Calculated properties

La4Zn3As8 (space group P-42m), wavelength: 633, thickness: 10 by r2SCAN+rVV10 → least plasma energy over polarisations 1.12 eV, reflectance at 633 nm 32 %, plasmonic quality −ε1/ε2 at 633 nm 0.00, lightness L* 66, redness a* -2, yellowness b* -5
cubic BaZrO3 (space group Pm-3m) by r2SCAN meta-GGA → energy of formation -3.6 eV/atom; vs experiment: formation enthalpy = -1779.5 kJ/mol (298 K)
BiPaO4 (space group R-3m) by r2SCAN+rVV10 → energy of formation -2.9 eV/atom
ReAlGe (space group I4mm) by r2SCAN meta-GGA → net moment 0.0 μB/atom
wurtzite CuI by r2SCAN+rVV10 → net moment 0.0 μB/atom
KHfSe2 (space group P63/mmc) by r2SCAN meta-GGA → net moment 0.0 μB/atom
CsBi5S8 (space group C2/m) by r2SCAN+rVV10 → density 5.94 g/cm³, energy above competing phases 27 meV/atom, cohesive energy 3.30 eV/atom
YSBr (space group Pmmn) by rev-vdW-DF2 → volume 29 Å³/atom
GeAsSe (space group C2/m), gap: HSE06, wavelength: 589, thickness: 500 by an independent-particle absorption spectrum (r2SCAN+rVV10, shifted to HSE06's gap) → theoretical height of the onset of absorption above the band gap 0.45 eV, spread of the onset of absorption between polarisations 1.13 eV, absorption coefficient at 589 nm 1.69 per μm, limiting solar efficiency of a film 500 nm thick 22.2 %, refractive index at 589 nm 3.34, birefringence at 589 nm 0.835
RbWO3F (space group Cm) by r2SCAN meta-GGA → net moment 0.0 μB/atom
LiAgIn2 (space group F-43m) by r2SCAN meta-GGA → energy of formation -0.2 eV/atom
InTeCl (space group Pnma) by HSE06+D3 → theoretical least direct gap 2.64 eV, density 4.89 g/cm³, energy above competing phases 20 meV/atom
Tl3VO4 (space group P-3) by r2SCAN+rVV10 → density 7.67 g/cm³, energy above competing phases -29 meV/atom, cohesive energy 4.61 eV/atom
Ti2BC (space group R-3m) by PBEsol, quasi-harmonic to first order → mean linear thermal expansion at 300 K by PBEsol 5.4 10⁻⁶/K, mean linear thermal expansion from 300 to 1000 K by PBEsol 7.1 10⁻⁶/K, mean Grüneisen parameter at 300 K by PBEsol 1.10
HeAs2Se3 (space group Pmn21) by r2SCAN+rVV10 → energy of formation -0.1 eV/atom
CaBCl5 (space group Cm) by r2SCAN+rVV10 → net moment 0.0 μB/atom
LaAu3In4 (space group R-3m) by r2SCAN meta-GGA → density 9.72 g/cm³, energy above competing phases 58 meV/atom, cohesive energy 3.47 eV/atom, states at Fermi level 0.55 per eV per atom
SrCuGe3 (space group I4mm) by linear response in PBEsol → electron-phonon coupling λ 0.38
NaLuHg2O4 (space group C2/m) by DFT (PBEsol) → strongest Raman line above 50 cm⁻¹ 689 cm⁻¹, scattering efficiency of the strongest Raman line above 50 cm⁻¹ 2135.6 10⁻⁹ per cm and steradian, scattering efficiency of all the Raman lines above 50 cm⁻¹, longitudinal ones aside 3130.5 10⁻⁹ per cm and steradian, share of the strongest Raman line in the area of all above 50 cm⁻¹, longitudinal ones aside 68 %, highest vibration at Γ, without the longitudinal shift 689 cm⁻¹
Th3B2C3 (space group P2/m) by r2SCAN+rVV10 → theoretical band gap 0.0 eV
PbMo6S8 (space group R-3) by r2SCAN meta-GGA → spin polarisation of the current, negative for the minority spin -21 %, lowest plasma frequency of any direction 1.12 eV, highest plasma frequency of any direction 1.41 eV, resistivity times mean free path 52.8 10⁻¹⁶ Ω m², resistivity times mean free path, along the best axis 43.2 10⁻¹⁶ Ω m², resistivity times mean free path, along the worst axis 59.4 10⁻¹⁶ Ω m²
fergusonite TbNbO4 by PBEsol, at 300 K with vibrations → volume at 300 K with vibrations by PBEsol 12.34 Å³ per atom; vs experiment: volume = 12.99 Å³/atom (296 K, diffraction)
NaMgSb (space group F-43m) by G0W0 from r2SCAN → least direct gap by G0W0 from r2SCAN 2.19 eV, excess of the least direct gap over the band gap by G0W0 from r2SCAN 0.00 eV
NaMgP (space group P4/nmm) by r2SCAN meta-GGA → density 2.04 g/cm³, energy above competing phases -100 meV/atom, cohesive energy 2.82 eV/atom